{"compound": "YScO3", "space_group": "R-3, no. 148", "method": "GGA-PBEsol", "density [g cm⁻³]": 4.699, "average nearest-neighbor distance ⟨d_NN⟩ [Å]": 2.104, "lattice parameter along the a axis [Å]": 5.522, "unit-cell edge length c [Å]": 14.60, "average nearest-neighbor distance around Sc (CN = 6) [Å]": 2.133, "observed": "YScO3 (perovskite, Pnma): density 4.931 g/cm³ (from unit-cell volume)"}
{"compound": "SnGe2SiO8", "space_group": "P-1, no. 2", "method": "GGA-PBEsol", "density [g cm⁻³]": 6.022, "average nearest-neighbor distance ⟨d_NN⟩ [Å]": 1.844, "lattice parameter along the a axis [Å]": 4.475, "b [Å]": 5.303, "unit-cell edge length c [Å]": 5.304, "average nearest-neighbor distance around Ge (CN = 6) [Å]": 1.906}
{"compound": "petedunnite (CaZnSi2O6)", "space_group": "C2/c", "method": "GGA-PBEsol", "density [g cm⁻³]": 3.859, "average nearest-neighbor distance ⟨d_NN⟩ [Å]": 1.735, "lattice parameter along the a axis [Å]": 9.824, "b [Å]": 8.928, "unit-cell edge length c [Å]": 5.259, "lattice parameter β (conventional cell) [deg]": 106.0, "observed": "a = 9.803, c = 5.243 Å (powder X-ray diffraction, on the paper's own axes)"}
{"compound": "Pd2Se2TeS", "space_group": "P21, no. 4", "method": "GGA-PBEsol", "density [g cm⁻³]": 6.398, "average nearest-neighbor distance ⟨d_NN⟩ [Å]": 2.368, "lattice parameter along the a axis [Å]": 5.653, "unit-cell edge length c [Å]": 5.856, "lattice parameter β (conventional cell) [deg]": 90.15, "average nearest-neighbor distance around S (CN = 3) [Å]": 2.306}
{"compound": "xenotime YPO4", "method": "GGA-PBE", "density [g cm⁻³]": 4.156, "average nearest-neighbor distance ⟨d_NN⟩ [Å]": 1.685, "lattice parameter along the a axis [Å]": 6.965, "unit-cell edge length c [Å]": 6.057, "average nearest-neighbor distance around P (CN = 4) [Å]": 1.555, "observed": "density 4.307 g/cm³ (xenotime, 298 K), a = 6.885, c = 5.982 Å"}
{"compound": "Ge3Sn2SiN8", "space_group": "Pm, no. 6", "method": "GGA-PBEsol", "density [g cm⁻³]": 5.326, "average nearest-neighbor distance ⟨d_NN⟩ [Å]": 1.845, "lattice parameter along the a axis [Å]": 8.115, "b [Å]": 3.166, "unit-cell edge length c [Å]": 8.143, "lattice parameter β (conventional cell) [deg]": 117.4}
{"compound": "Sr2ZrPbO6", "space_group": "P4/mbm, no. 127", "method": "GGA-PBE", "density [g cm⁻³]": 6.438, "average nearest-neighbor distance ⟨d_NN⟩ [Å]": 2.222, "lattice parameter along the a axis [Å]": 5.872, "unit-cell edge length c [Å]": 8.524, "average nearest-neighbor distance around Pb (CN = 6) [Å]": 2.177}
{"compound": "InGa2AlO6", "space_group": "Cm", "method": "GGA-PBE", "density [g cm⁻³]": 5.456, "average nearest-neighbor distance ⟨d_NN⟩ [Å]": 1.902, "lattice parameter along the a axis [Å]": 12.59, "b [Å]": 3.130, "unit-cell edge length c [Å]": 5.985, "lattice parameter β (conventional cell) [deg]": 103.3}
{"compound": "MgInPt2Zn2", "space_group": "Imm2", "method": "GGA-PBEsol", "density [g cm⁻³]": 11.27, "average nearest-neighbor distance ⟨d_NN⟩ [Å]": 2.672, "average nearest-neighbor distance around Mg (CN = 16) [Å]": 3.065, "average nearest-neighbor distance around In (CN = 16) [Å]": 3.065}
{"compound": "Mg3AlBS6", "space_group": "Pmn21, no. 31", "method": "GGA-PBE", "density [g cm⁻³]": 2.309, "average nearest-neighbor distance ⟨d_NN⟩ [Å]": 2.170, "lattice parameter along the a axis [Å]": 10.91, "b [Å]": 5.955, "unit-cell edge length c [Å]": 6.707, "average nearest-neighbor distance around B (CN = 3) [Å]": 1.841}
{"compound": "TiSn3S4Se4", "space_group": "R3m", "method": "GGA-PBEsol", "density [g cm⁻³]": 4.939, "average nearest-neighbor distance ⟨d_NN⟩ [Å]": 2.538, "lattice parameter along the a axis [Å]": 7.483, "average nearest-neighbor distance around Se (CN = 4) [Å]": 2.873}
{"compound": "Ti2TaVSi8", "space_group": "C222, no. 21", "method": "GGA-PBEsol", "density [g cm⁻³]": 5.639, "average nearest-neighbor distance ⟨d_NN⟩ [Å]": 2.499, "lattice parameter along the a axis [Å]": 8.137, "b [Å]": 8.478, "unit-cell edge length c [Å]": 4.715, "average nearest-neighbor distance around V (CN = 10) [Å]": 2.613}